crystal & space group & case & method & remark & V/N [Å3/atom] & experiment \\
\hline
Cd₅Hg₃S₈ & P3m1 & -0.8% biaxial strain in the (11-20) plane & PET-OMat-S+D3(BJ) (machine-learned potential) & - & 25.3 & - \\
Ba₄SbI₅ & Immm & - & PET-OMAD-S (machine-learned potential) & - & 46.8 & - \\
HfTi2NiSi4 & Pm & - & r2SCAN & - & 14.6 & - \\
SrMoS₃ & Pm-3m & - & HSE06 & - & 21.1 & - \\
lutetium tantalate & Cmc2₁ & +3% uniaxial strain along [001] & PET-MAD-S 1.6+D3(BJ) (machine-learned potential) & - & 12.9 & unstrained LuTaO4 (P2/c): volume = 11.92 Å³/atom (diffraction) \\
C₁₈H₁₀Cl₂O₂S₂ & P-1 & -1.5% uniaxial strain along [100] & r2SCAN+D3(BJ) & doubtful: the cell isn't fully relaxed & 10.9 & unstrained C18H10Cl2O2S2 (P-1): volume = 11.20 Å³/atom (130 K, diffraction) \\
Hf₂Zr₂NbS₁₀ & P3m1 & +0.5% biaxial strain in the (0001) plane & rev-vdW-DF2 & - & 21.8 & - \\
Ca2CdPSb & Cmc21 & - & PBEsol & - & 25.9 & - \\
Na₂PtC₆N₆ & P-31m & +1% biaxial strain in the (0001) plane & PET-OMAD-S (machine-learned potential) & - & 17.5 & - \\
Mo₅Co & C2/m & - & r2SCAN & - & 14.9 & - \\
Pb8SSe7 & P-6m2 & - & PBEsol & - & 34.4 & - \\
Ca₂N₂Cl & C2/c & - & PET-MAD-S 1.6 (machine-learned potential) & - & 17.1 & - \\
ZrNiSi3 & Cmmm & at 3 GPa & PBEsol & - & 14.5 & - \\
Al4B3P7 & Imm2 & - & PET-OMat-S (machine-learned potential) & - & 16.6 & - \\
Al₅B₂N₅P₂ & R3m & - & rev-vdW-DF2 & - & 10.5 & - \\
SrB₂PtO₆ & R-3 & -3.6% biaxial strain in the (0001) plane & SevenNet-0 (machine-learned potential) & - & 11.6 & - \\
C & R-3m & -1% uniaxial strain along [0001] & vdW-DF3-opt1 & - & 8.8 & unstrained C (Fd-3m): volume = 5.67 Å³/atom (293 K, diffraction) \\
Fe₅CoNi₂ & I4/mmm & -1% biaxial strain in the (001) plane & MACE-MPA-0 (machine-learned potential) & - & 11.5 & - \\
In₃Al₂P₃Sb₂ & Imm2 & +1% uniaxial strain along [100] & MACE-MPA-0 (machine-learned potential) & - & 27.6 & - \\
CN & Pnnm & at 8 GPa & PET-OMAD-S+D3(BJ) (machine-learned potential) & - & 5.9 & - \\
Pb₃Cd₂Se₂Te₃ & R3m & - & PET-OMat-S (machine-learned potential) & - & 30.5 & - \\
HfZrV6Ge4 & Amm2 & - & PBEsol & - & 15.0 & - \\
C₂N₂O₆Se₂ & C2/c & - & HSE06+D3 & - & 14.5 & - \\
TlUF6 & R-3 & - & PBEsol & - & 17.7 & - \\